Crystal & Symmetry & Case & Theory & Remark & Valence band maximum below the vacuum level [eV] & measured \\
\hline
TiSnS4 & - & (110) film, about 8 Å thick (on the ordered crystal's own axes), with Te for the outermost S & LDA & - & 5.77 & - \\
LiOH & P4/nmm & sheet, 5 layers & r2SCAN+D4 & - & 5.19 & - \\
GeSi2N4 & P21/m & (010) surface, 4.4 Å film & GGA-PBEsol & - & 5.95 & - \\
(10-10) InN3Sc2 surface & P-3m1, #164 & 8.4 Å film & r²SCAN & - & 3.73 & - \\
(10-10) wurtzite ClCu surface & - & 6.4 Å film & GGA-PBEsol & - & 5.08 & - \\
Ga2S4Zn & R-3m, #166 & ultrathin sheet, 2 layers & PBE+D3(BJ) & - & 5.26 & - \\
In6S5Te & - & ultrathin sheet & LDA & doubtful & 6.50 & - \\
CoAlO3 & R-3 & (0001) surface, 8.6 Å film & LDA & - & 6.50 & - \\
S2Sn & - & ultrathin sheet & GGA-PBEsol & - & 6.73 & - \\
(11-20) ordered In0.5Ga0.5Sb surface & P3m1, #156 & 6.7 Å film & RPBE & - & 4.79 & - \\
Mg4ZnO5 & I4/m & (110) surface, 4.7 Å film & GGA-PBE & - & 4.64 & - \\
Sn2GeSe6 & R-3 & sheet, 1 layer & HSE06 & - & 6.34 & - \\
Al6C3SeS2 & - & (10-10) film, about 10 Å thick ({11-20} on the underlying hexagonal axes), with Sc for the outermost Al & SCAN & - & 3.46 & - \\
(0001) alpha-quartz O2Si surface & - & 9.1 Å film & r2SCAN+rVV10 & - & 8.70 & O2Si (amorphous): ionisation energy 9.4 eV \\
(010) orthorhombic BaI2 surface & Pnma, #62 & 8.2 Å film & optB88-vdW & - & 6.53 & - \\
(010) CaF2 surface & Pnma, #62 & 7.1 Å film & LDA & - & 7.95 & CaF2 (Fm-3m): ionisation energy 11.96 eV (printed as work function, Fermi energy plus half the gap) \\
rucklidgeite (Bi2PbTe4) & - & ultrathin sheet, 2 layers & BLYP & - & 4.76 & - \\
(110) chalcopyrite AgGaTe2 surface & - & 4.4 Å film & GGA-PBEsol & - & 5.59 & - \\
cuprite (Cu2O) & - & (111) facet, 4.9 Å film & GGA-PBE & - & 5.28 & ionisation energy 5.62 eV (cuprite, simple cubic, (111) face, 300 K, photoemission with 6 eV laser light) \\
(100) BaOSZn surface & Cmcm, #63 & 3.9 Å film & revTPSS & - & 4.84 & - \\
BiSbSTe2 & R3m & sheet, 2 layers & PBE+D3 & doubtful & 4.36 & - \\
(11-20) C2PbSi surface & R3m, #160 & 6.8 Å film & GGA-PBEsol & - & 3.79 & - \\
(11-20) CIn2S surface & P3m1, #156 & 7.6 Å film & GGA-PBE & - & 4.80 & - \\
(10-10) CdSn2Te3 surface & P-3m1, #164 & 3.9 Å film & GGA-PBE & - & 4.55 & - \\